1. ordered Ba0.5Sr0.5O [P-6m2], nitrogen substituting for oxygen (NO), 1/18 substitution: r²SCAN cell length a 3.684 Å, c-axis lattice parameter 6.421 Å, mean dopant–neighbour distance over the 6 closest atoms 2.709 Å, atomic volume change ΔΩ/Ω0 0.760 %
2. TaVCrC2 [R3m], (11-20)-oriented surface, film 8.9 angstroms in thickness: HSE electronic density of states near the Fermi level (within about 0.2 eV) 0.248 states/eV per atom, spin polarization ratio near the Fermi energy 1.06 %, largest atomic spin magnetic moment 2.250 Bohr magnetons
3. TiPd2In [P63/mmc]: GGA-PBEsol average volume per atom 17.0 Å^3/atom
4. Cd3Zn2S3Te2 [I-4m2]: Stillinger-Weber (force field) polycrystalline shear modulus in the Voigt-Reuss-Hill approximation 31.30 GPa, VRH Young's modulus 80.82 GPa, C11 109.3 GPa, C12 37.63 GPa, C13 48.15 GPa, C33 94.39 GPa
5. YAg2Al [Fm-3m], (110)-oriented surface, film 7.1 angstroms in thickness: HSE theoretical bandgap energy 0.00 eV
6. MnAsS4, freestanding sheet: DFT-LDA electronic density of states near the Fermi level (within about 0.4 eV) 0.243 states/eV per atom, spin polarization ratio near the Fermi energy -16.65 %, largest atomic spin magnetic moment 2.759 Bohr magnetons
7. Sr5Nb4O15 [P-3m1]: HSE theoretical bandgap energy 4.16 eV; vs measured: Sr5Nb4O15 (P-3c1): band gap = 4.04 eV (powder, diffuse reflectance onset)
8. IrB [P63/mmc], Al substituting for B, 1 in 16: HSE (remark: doubtful: it includes the strain energy of another functional's geometry) ΔE_sub 0.84 eV
9. Sr2PdGa3 [P-6m2], (11-20)-oriented surface, film 6.5 angstroms in thickness: GGA-PBEsol (remark: doubtful) electronic density of states near the Fermi level (within about 0.2 eV) 0.761 states/eV per atom
10. Co2Pt3Ni4 [C2/m]: GGA-PBEsol B0 247 GPa
11. ordered Mg0.25Hg0.25Zn0.25Cd0.25S [Cm]: DFT-LDA (remark: doubtful: it includes the strain energy of another functional's geometry) excess enthalpy over a mechanical mixture of Cm Hg2ZnCdS4 and Cm Mg2ZnCdS4 -3.658 meV per atom
12. MgPt3Ga3 [R-3], (0001)-oriented surface, film 11.5 angstroms in thickness: HSE (remark: doubtful) electronic density of states near the Fermi level (within about 0.2 eV) 0.276 states/eV per atom